Simulation summary

BaIrSbF (space group P4/nmm, #129) | r2SCAN | bulk elastic modulus: 71 GPa
CsCrI3 (space group Pbcn) | r2SCAN+rVV10 | highest magnetic moment on any atom: 3.68 μ_B | saturation magnetisation μ_0M_s: 0.00 T [lab value: ordered moment 3.16 μB (β, for Cr, 1.2 K, neutron diffraction)]
LuBeSn (space group P6_3/mmc, #194) | r2SCAN | V/N: 19.9 Å³ per atom
MnPtO4 (space group I4_1md, #109) | r2SCAN | E(lowest non-altermagnetic order) − E(lowest altermagnetic order): 10.7 meV per magnetic atom | mean altermagnetic band splitting: 0.088 eV | maximal altermagnetic spin-splitting energy: 0.54 eV
NaLaSe2 (space group R-3m) | r2SCAN | modulus of rigidity: 22 GPa | E: 55 GPa
Eu2YAgSe4 (space group I4/mmm) | r2SCAN | computed VBM–CBM gap: 0.00 eV
K3BeF5 (space group Fm-3m) | r2SCAN+rVV10 | V/N: 16.8 Å³ per atom [lab value: K3BeF5 (P4/ncc): volume 15.38 Å³/atom (diffraction)]
hexagonal samarium phosphate | r2SCAN (remark: 4f moments left out) | net magnetization: 0.00 μB per atom